Calculated properties

| Crystal | Symmetry | Case | experimental value | Functional | Remark | Ionization energy [eV] |
|---|---|---|---|---|---|---|
| antimonselite (antimony selenide) | - | sheet, 2-layer stack | Sb2Se3 (orthorhombic, Pbnm setting, Pnma): ionisation energy = 5.13 eV ((100) face, XPS valence band edge and secondary electron cut-off) | PBE0@PBE | - | 5.65 |
| rhombohedral molybdenum disulfide | - | sheet, 4-layer stack | MoS2 (2H monolayer, P63/mmc): ionisation energy = 6.02 eV (monolayer, UPS) | PBE+D3(BJ) | doubtful | 5.06 |
| lanthanum copper oxysulfide(100) surface | P4/nmm | film thickness 4.0 Å | - | PBE | - | 4.25 |
| HfPt3S3Se5 | Pm | sheet, 2-layer stack | - | r²SCAN+D3(BJ) | doubtful | 5.59 |
| BiSbSeTe2 | - | sheet | - | r2SCAN | doubtful | 5.08 |
| magnesium telluride(001) surface | Fm-3m | film thickness 17.9 Å | - | PBE | - | 4.94 |
| SrPbHf2O6(100) surface | I-42m | film thickness 5.7 Å | - | WC | - | 4.87 |
| HgZn3S4(11-20) surface | P3m1 | film thickness 7.7 Å | - | HSE06@PBE | - | 6.66 |
| Cd3ZnSe4 | P3m1 | (11-20) surface, 6.3 Å film | - | PBEsol | - | 5.85 |
| MgZnO2(11-20) surface | R-3m | film thickness 6.1 Å | - | PBE | - | 4.95 |
| moganite (silica) | - | (001) slab, film thickness 13.7 Å | SiO2 (amorphous): ionisation energy = 9.4 eV | HSE06@PBE | - | 8.10 |
| SnGeO4 | - | sheet | - | r2SCAN | - | 8.83 |
| BaMoS4(001) surface | I41/a | film thickness 8.1 Å | - | r2SCAN | - | 6.04 |
| HgSnNP | P3m1 | (11-20) surface, 7.9 Å film | - | PBEsol | - | 5.04 |
| lithium nitride hydride(001) surface | I41/a | film thickness 12.3 Å | - | r2SCAN | - | 2.43 |
| In5GaAs6 | Cm | (010) surface, 13.0 Å film | - | r2SCAN | - | 5.07 |
| bismuth oxysulfide(100) surface | I4/mmm | film thickness 3.8 Å | - | PBE | - | 4.95 |
| MoSSe | - | phosphorus-for-sulfur substitution (PS) in a sheet, 8.33% P-doped | - | HSE06@PBE | - | 5.67 |
| CdZn2S3 | I-4m2 | (100) surface, 3.9 Å film | - | RPBE | - | 5.89 |
| 1T-hafnium disulfide | - | sheet, 3-layer stack | - | HSE06@PBE | - | 6.91 |
| As2Sb2SeTe5 | Pm | sheet, 2 layers | - | PBE+D3(BJ) | doubtful | 4.47 |
| Zr2N2ClBr | R3m | sheet, 2-layer stack | - | SCAN | doubtful | 6.38 |
| cubic gallium phosphide(110) surface | - | film thickness 9.7 Å | ionisation energy = 6.01 eV ((110) face) | PBE | - | 5.33 |
| sodium hydride(110) surface | Fm-3m | film thickness 5.1 Å | - | PBE | - | 3.87 |
| Pb4TeSe3 | - | sheet | - | r2SCAN | doubtful | 4.46 |
| CrTaO4 | I41md | (110) surface, 9.3 Å film | - | HSE06 | - | 8.09 |
| Pt2PBr | R3m | sheet, 2-layer stack | - | PBE+D3(BJ) | doubtful | 5.54 |
| β-lead(II) oxide | Pbcm | sheet, 3-layer stack | - | r²SCAN+D3(BJ) | - | 4.93 |
| GaS | R3m | sheet, 4 layers | GaS (P63/mmc): ionisation energy = 6.5 eV (ultraviolet photoemission in ultrahigh vacuum) | PBE+D4 | doubtful | 5.68 |
| SnGeSSe | Pm | sheet, 4-layer stack | - | optB86b-vdW | doubtful | 5.10 |
| Sc3InN4(010) surface | C2/m | film thickness 8.1 Å | - | optB88-vdW | - | 3.74 |
| Sn2GeSe6 | P-31m | sheet, 2-layer stack | - | LAK | - | 6.16 |